DFT results

Compound  Symmetry  Functional  Volume per atom [Å^3/atom]  measured
AgF11NaZr2  P-1, #2  r²SCAN  14.9  volume 14.99 Å³/atom (diffraction)
Sr4Fe3MoO12  P4/mmm  r2SCAN+U  12.1  -
Tl2SiS3  P-1  r2SCAN+rVV10  25.8  -
CrO5Sr3  I4/mcm, #140  r2SCAN+U  14.8  -
AgCrMnS4  Imma, #74  r²SCAN  18.6  -
InB5O8(OH)2  C2  r²SCAN  8.0  -
Bi2CuS5Sc  Cmc2_1, #36  r²SCAN  23.0  -
BiMgO5V  P2_1/c, #14  r²SCAN  13.9  -